CaMnO3 (Pnma): calculated and measured properties

Static dielectric constant
- measured: 40 (polycrystal, ac impedance)
- calculated, r2SCAN, with HSE06's ε∞: 41.3
- calculated, r2SCAN+U and HSE06: 36.1

Lattice thermal conductivity at 300 K
- measured: 3.5 W/(m K) (thermal conductivity, polycrystal, 295 K)
- measured: 4.15 W/(m K) (thermal conductivity, 295 K)
- calculated, r2SCAN+U: 8.8 W/(m K)

Band gap
- measured: 1.55 eV (onset of optical conductivity)
- calculated, SCAN: 1.66 eV
- calculated, PBE: 0.77 eV
- calculated, r2SCAN: 1.38 eV
- calculated, HSE06: 2.59 eV
- calculated, r2SCAN+U: 1.56 eV
- calculated, LDA: 0.59 eV
- calculated, GW (G0W0@r2SCAN): 2.27 eV
- calculated, r2SCANh: 2.40 eV
- calculated, r2SCAN+U+rVV10: 1.30 eV
- calculated, r2SCAN+rVV10: 1.40 eV
- calculated, LAK: 1.63 eV

Debye temperature
- measured: 648 K (calorimetric, from fit to heat capacity near 200 K)
- measured: 490 K (calorimetric, from low-temperature T^3 term, 3 to 10 K)
- calculated, r2SCAN+U: 757 K

Formation energy
- measured: -1238 kJ/mol, or -2.566 eV/atom (formation enthalpy, powder)
- calculated, r2SCAN+U+rVV10: -2.562 eV/atom
- calculated, r2SCAN+U: -2.543 eV/atom
- calculated, LDA: -2.634 eV/atom
- calculated, PBE+U: -2.514 eV/atom
- calculated, SCAN: -2.687 eV/atom
- calculated, r2SCANh: -2.565 eV/atom
- calculated, HSE06: -2.295 eV/atom
- calculated, PBE: -2.289 eV/atom
- calculated, r2SCAN: -2.621 eV/atom
- calculated, r2SCAN+rVV10: -2.694 eV/atom

Bulk modulus
- measured: 195 GPa (orthorhombic perovskite, 300 K, synchrotron powder XRD in diamond anvil cell)
- calculated, r2SCAN: 199 GPa
- calculated, r2SCAN+U: 194 GPa
- calculated, r2SCAN+U+rVV10: 198 GPa

Thermal expansion at 300 K
- measured: 13.6 10⁻⁶/K (orthorhombic perovskite, powder, 298 to 973 K, in air, average from cube root of cell volume, high-temperature XRD)
- measured: 17.5 10⁻⁶/K
- measured: 15.6 10⁻⁶/K (300 to 773 K, optical shadow method)
- calculated, PBEsol, quasi-harmonic to first order: 8.9 10⁻⁶/K
- calculated, r2SCAN+U: 8.7 10⁻⁶/K
- calculated, PBEsol: 9.2 10⁻⁶/K
- calculated, r2SCAN+U, quasi-harmonic to first order: 8.4 10⁻⁶/K

Néel temperature
- measured: 120 K
- measured: 122.7 K (distorted perovskite, orthorhombic, polycrystal, specific heat jump)
- calculated, r2SCAN+U fit to orders, Monte Carlo: 48 K
- calculated, r2SCAN+U: 48 K